Computed values

[HSE] monoclinic Ge1 Se4 U1 in P2/m: computed bandgap energy = 0.81 eV
[HSE] CsCuCrCl6 in C2: computed bandgap energy = 2.87 eV
[GW (G0W0@r2SCAN)] tetragonal In1 P1 S4 in I4̄: computed bandgap energy = 3.95 eV; vs measured: band gap = 3.44 eV
[HSE] orthorhombic strontium osmium nitride (Sr₃OsN₃) in Cmcm: computed bandgap energy = 0.53 eV
[r²SCAN] Mn3Au5 in C2/m: computed bandgap energy = 0.00 eV
[HSE] orthorhombic Co1 O4 Sb1 in Cmmm: computed bandgap energy = 2.29 eV
[HSE] tetragonal cesium actinium tungsten oxide (CsAcW₂O₇) in P4/mmm: computed bandgap energy = 1.60 eV
[r²SCAN] Cs2HfF6 in P-3m1: computed bandgap energy = 8.27 eV
[r²SCAN] Co2NiCu in P4mm: computed bandgap energy = 0.00 eV
[HSE] triclinic Cu1 O9 Se3 Sr2 in P1̄: computed bandgap energy = 3.75 eV
[r²SCAN] Na4ScRh3O8 in R-3m: computed bandgap energy = 1.64 eV
[HSE] Al3O3N in R-3m: computed bandgap energy = 5.86 eV
[HSE] rhombohedral La1 Mn2 O12 Sr3 Ti2 in R3̄m: computed bandgap energy = 1.93 eV
[r²SCAN] tetragonal Y-Ti-Pt compound Y₃TiPt₁₂ in P4/mmm: computed bandgap energy = 0.00 eV
[r²SCAN] tetragonal Hf-Pd-Ag compound Hf₈Pd₃Ag in P4/mmm: computed bandgap energy = 0.00 eV
[HSE] tetragonal silver copper aluminum sulfide (AgCuAl₂S₄) in I4̄2m: computed bandgap energy = 2.58 eV